cubic CuInSn (space group F-43m), +1% uniaxial strain along [100] / r²SCAN / computed band gap 0.00 eV
tetragonal Cs2CuAuI6 (space group I4/mmm) / MS2 / computed band gap 1.01 eV
trigonal Ta3NbW2C3 (space group P3m1), P3m1 order with 25% unlike pairs / HSE / computed band gap 0.00 eV
orthorhombic MnB4 (space group Immm), +4.5% shear strain between [001] and [100] / PBEsol+DMFT / computed band gap 0.00 eV
CsBe4Sb3 (space group P4/mmm) / HSE (remark: doubtful) / computed band gap 0.22 eV
tetragonal LiCo2SbSe4 (space group I-42m) / r²SCAN / computed band gap 0.00 eV
monoclinic Na2Sn2O5 (space group C2/m) / vdW-DF3-opt1 / computed band gap 1.15 eV
tetragonal TiNb4Mo5 (space group P4/mmm) / HSE / computed band gap 0.00 eV
Cu2Sb-type MnAlGe (space group P4/nmm) / GGA-PBEsol / computed band gap 0.00 eV; vs lab value: band gap 0 eV (metallic, no gap)
tetragonal Ta4Au (space group I4/m) / HISS / computed band gap 0.00 eV
monoclinic RbCdInI4Br2 (space group C2), -0.75% biaxial strain in the (001) plane / vdW-DF2 (remark: doubtful: it relaxed to a cell whose proportions differ from the given one's by over 8%) / computed band gap 1.27 eV
monoclinic ordered Zr0.375Ti0.625Si (space group Pm) / SCAN / computed band gap 0.00 eV
hexagonal NaBeAs (space group P63/mmc), +1% biaxial strain in the (10-10) plane / HSE / computed band gap 1.95 eV
trigonal Sb2Te3 (space group P-3m1), +3% uniaxial strain along [1-100] / M05-2X (remark: doubtful) / computed band gap 2.35 eV; vs lab value: unstrained Sb2Te3 (R-3m): band gap 0.3 eV (300 K)
rhombohedral AgCN (space group R3m), -1% biaxial strain in the (11-20) plane / HSE06+D3 / computed band gap 4.61 eV
tetragonal YNbO4 (space group I41/a), +1% biaxial strain in the (001) plane / HSE / computed band gap 5.42 eV; vs lab value: unstrained YNbO4 (monoclinic fergusonite, C2/c): band gap 4.56 eV (powder, 300 K, diffuse reflectance)
trigonal Mg3Zn3Se5Te (space group P3m1) / SCAN0 / computed band gap 2.76 eV
CaSn2Bi2 (space group R-3m), -3% biaxial strain in the (10-10) plane / LDA / computed band gap 0.00 eV
rhombohedral BaAl2TiO6 (space group R-3), on the lattice of BaAl2HfO6 / HSE / computed band gap 4.78 eV
monoclinic ordered In0.6Ga0.4N (space group C2/m) / evGW@r2SCAN / computed band gap 1.41 eV
MgBeCd4Se6 (space group P3m1) / SCAN+rVV10 / computed band gap 1.23 eV
monoclinic C2H12B2N2 (space group P21/c) / DD-RSH-CAM / computed band gap 9.79 eV
triclinic Pd6CuAuIn2 (space group P-1), +0.8% biaxial strain in the (001) plane / HSE / computed band gap 0.00 eV
TlInCl6 (space group C2), -2.4% biaxial strain in the (001) plane / HSE06+D3 / computed band gap 3.88 eV
monoclinic ZrO2, +1.5% shear strain between [010] and [100] / GGA-PBEsol / computed band gap 3.57 eV; vs lab value: unstrained ZrO2 (P21/c): band gap 5.5 eV
Ge2H12B2N2 (space group P21/c), at 4 GPa / LC-ωPBE / computed band gap 9.65 eV
orthorhombic ordered Cd0.2Hg0.6Mg0.2Se (space group C2221) / GGA-PBEsol / computed band gap 0.00 eV
cubic Cu3BiTe4 (space group P-43m) / r2SCAN+rVV10 / computed band gap 0.00 eV
hexagonal W3ZrS8 (space group P-6m2), on the lattice of W3VS8 / LDA / computed band gap 0.00 eV
monoclinic PdV2S2Se4 (space group C2/m) / HSE06+D3(BJ) / computed band gap 0.00 eV
tetragonal ordered In0.5Al0.5S (space group I4/mcm) / LDA / computed band gap 0.00 eV
triclinic Ag3AuHg2O8 (space group P-1), -2% uniaxial strain along [100] / BEEF-vdW / computed band gap 0.77 eV